Q: What does GFN1-xTB (tight binding) give for GeSi5N8 in Pm (+1% biaxial strain in the (001) plane)?
A: The volume is 11.7 Å³/atom.

Task: estimate the DFT-PBE result for SrMnS₃ in P6₃mc, #186.
Answer: calculated band gap E_g 0.00 eV

Task: estimate the revPBE result for a sheet of In₂Te₃ (+2.25% in-plane biaxial strain) (remark: doubtful).
Answer: DOS within ~0.2 eV of E_F 0.361 states/eV per atom

Q: What does DFT-PBEsol give for CaYGaO₄ in I4mm, #107?
A: The hole conductivity effective mass (directional harmonic mean) is 1.401 mₑ.

Q: What does mBJ give for La₂YAlO₆ in C2/m, #12 (remark: doubtful)?
A: The electron effective mass m* is 3.01 mₑ.

Task: estimate the DFT (LDA) result for Ga₃PBi₂ in Imm2, #44.
Answer: DOS within ~0.2 eV of E_F 0.054 states/eV per atom

Measurements on WO3 (P21/c) find a smallest direct gap of 3.5 eV (direct optical gap, photoelectrochemical).
Task: estimate the PBE0 result for cubic WO₃.
Answer: calculated E_g (direct) 3.176 eV

Q: What does DFT (LDA) give for Be2CrCo in Fm-3m?
A: The DOS within ~0.2 eV of E_F is 0.982 states/eV per atom, the average electron speed at the Fermi level is 3.138 10⁵ m/s, the spin polarization P close to the Fermi level is 45.30 % and the largest on-site spin moment is 1.729 Bohr magnetons.

Task: estimate the PET-MAD-S 1.6 (machine-learned potential) result for InGaAl₂Sb₄ in Cm, #8.
Answer: min. optical phonon freq. at Γ (imag. as negative) 39.27 1/cm

Task: estimate the DFT-PBEsol result for CrVO4-type PVO4 in Cmcm (-2.25% biaxial strain in the (001) plane).
Answer: net magnetization 0.33 μ_B/atom

Q: What does DFT-PBEsol give for TiTaW₂Mo₄ in P4/mmm, #123 (+2.25% biaxial (001) strain at constant perpendicular cell length)?
A: The DOS within ~0.2 eV of E_F is 0.607 states/eV per atom, the strain energy E_s is 27.98 meV/atom and the half-trace of the in-plane stress tensor (compression negative) is 12.55 GPa.

Measurements on Ba0.5Sr0.5TiO3 (alloy, Pm-3m) find an optical gap of 3.2 eV (film, spin-coated at 8000 rpm on Si(100), annealed 850 C, reflectance Tauc plot).
Task: estimate the DFT-PBE result for BaSrTi₂O₆ in Fm-3m, #225 ((001) in-plane biaxial strain of +1.5%).
Answer: calculated band gap E_g 1.69 eV

Q: What does DFT-PBE give for HfTi3Si4 in Pmn21 (Pmn21 order with 20% unlike pairs)?
A: The E_form is -0.78 eV/atom.

Task: estimate the DFT-PBEsol result for ordered Hg₀.₅Zn₀.₅O in P3m1, #156.
Answer: volume 14.3 Å³/atom

Task: estimate the DFT-HSE06 result for AgCrSeTe in R3m.
Answer: largest on-site spin moment 3.286 Bohr magnetons

As measured, unstrained Mn2Sb (P4/nmm) has a volume of 18.17 Å³/atom (diffraction).
Q: What does DFT-PBE give for tetragonal Mn₂Sb ((001) in-plane biaxial strain of -0.8%)?
A: The volume is 16.4 Å³/atom.

Task: estimate the GW (G0W0@LDA) result for rhombohedral perovskite CsGeCl₃ ((0001) in-plane biaxial strain of -1.5%).
Answer: calculated E_g (direct) 3.580 eV

Q: What does SevenNet-0 (machine-learned potential) give for Sr₂CaO₃ in P-3m1, #164 ((0001) in-plane biaxial strain of -2.4%)?
A: The volume is 15.9 Å³/atom.

Task: estimate the DFT-PBEsol result for ordered Ba₀.₅Sr₀.₅Cl₂ in P4/mmm, #123.
Answer: E_form -2.57 eV/atom

As measured, CaIrO3 (Cmcm) has a band gap of 0.34 eV (post-perovskite, resistivity).
Task: estimate the PW91 result for post-perovskite CaIrO₃.
Answer: calculated band gap E_g 0.00 eV

Experiment gives CaF2 (Fm-3m) an electronic permittivity of 2.06 and a refractive index of 1.4 (average value).
Task: estimate the DFT-PBEsol result for CaF2 in Pmc21.
Answer: min. optical phonon freq. at Γ (imag. as negative) 105.8 1/cm, mean electronic dielectric constant ε_∞ 2.309 and static refractive index n(0) averaged over directions 1.519

Q: What does GFN1-xTB (tight binding) give for a sheet of ordered PtS₀.₅Se₁.₅ (+1% in-plane biaxial strain)?
A: The strain energy E_s is 1.731 meV/atom and the mean normal membrane stress (tension positive) is 0.697 N/m.

Q: What does DFT-PBEsol give for In₄Ga₂AsSb₅ in P3m1, #156?
A: The E_form is -0.08 eV/atom.

Q: What does SevenNet-0 (machine-learned potential) give for SrLaInO4 in I4mm?
A: The E_form is -2.53 eV/atom.